Computed values

1. Ag2KO4Sb (P4122): DFT (r2SCAN) B0 82 GPa
2. Ni21Cd5In9Sb7 (P-6), (0001) surface, slab: large: RPBE E_ads(H) from RPBE -0.53 eV, E_ads(S) from RPBE -0.89 eV, difference in energy of adsorption (H minus S) at the GGA-RPBE level 0.37 eV
3. Ni2Pd3Pt5 (P4/mmm): DFT (r2SCAN) shear modulus G 79 GPa, E-modulus 213 GPa
4. N6Sc7Tl2 (P63/mmc): r2SCAN+rVV10 B0 152 GPa
5. BaO3Sn (P63/mmc): DFT (r2SCAN) shear modulus G 61 GPa, E-modulus 155 GPa [expt.: BaO3Sn (cubic, Pm-3m): shear modulus 99.9 GPa (ceramic, 298 K, about 95% dense), Young's modulus 244 GPa (ceramic, 298 K, about 95% dense)]
6. Co3O10Sr4 (P21/c): DFT (r2SCAN) shear modulus G 59 GPa, E-modulus 151 GPa
7. Hf2N11ScTi6 (Cm): DFT (r2SCAN) E_form -1.8 eV/atom
8. Ga8Pd3Sm3 (Immm), (123) face: DFT (r2SCAN) (remark: on (123), nearest to Ga) r2SCAN activation energy for H2 dissociation from the gas phase 0.13 eV, kinetic barrier to dissociation of surface-bound H2 with the r2SCAN meta-GGA 0.33 eV, TS energy for H2 bond scission calculated with the r2SCAN meta-GGA 0.13 eV, EFS(H2 dissociation, adjacent fragments, r²SCAN) -0.85 eV
9. CdZnSn2N4 (Pc): r2SCAN+rVV10 mass per unit volume 6.80 g/cc, energy above the convex hull of competing phases 45 meV/atom, crystal binding energy relative to isolated atoms 3.68 eV/atom
10. Cs2CuNbOTe3 (P21/c): hybrid DFT (HSE06) calculated smallest direct gap 2.20 eV, calculated band-gap energy (incl. SOC) 2.12 eV
11. ordered Ga1.5Al0.5O3 (R-3), (0001) face: DFT (r2SCAN) r2SCAN-calculated energy of nondissociative adsorption of H2 -0.12 eV
12. Cs3LiAg2TeS2 (P21/m): HSE06+D3 E_form -1.0 eV/atom
13. Ni3Pd2 (R-3m): DFT (r2SCAN) (remark: the magnetic order is undecided) magnetic moment per atom 0.0 μB per atom
14. K2Na13 (P42/mnm), (100) face: DFT (r2SCAN) surface energy 0.2 J/m^2
15. Ba2InAs2F (P42/mcm), (101) surface: r2SCAN+rVV10 surface energy 0.7 J/m^2
16. Ca2O4Sn (Pbam): r2SCAN+rVV10 magnetic moment per atom 0.0 μB per atom
17. Zn (R-3m): r2SCAN+rVV10 V/N 14 A^3/atom [expt.: Zn (P63/mmc): volume 15.21 Å³/atom (diffraction)]
18. GeS (Ama2): DD-r2SCANH with spin-orbit coupling DD-r2SCANH minimum direct gap minus fundamental gap 0.99 eV
19. CsNdSe2 (P63/mmc): r2SCAN+rVV10 V/N 34 A^3/atom
20. BiI3LaSb (P3): hybrid DFT (HSE06) calculated energy gap 1.0 eV
21. MgBe12C5N2 (I-4m2): an optimally tuned hybrid calculated energy gap 2.7 eV
22. Al12Ni18RbTe2 (P4/mmm): DFT (r2SCAN) E_form -0.6 eV/atom
23. In14AlSb3As12 (I-4): hybrid DFT (HSE06) calculated band-gap energy (incl. SOC) 0.30 eV, mass per unit volume 5.49 g/cc, energy above the convex hull of competing phases 15 meV/atom
24. Gd15O40Si8Ti (P1): hybrid DFT (HSE06) calculated energy gap 3.2 eV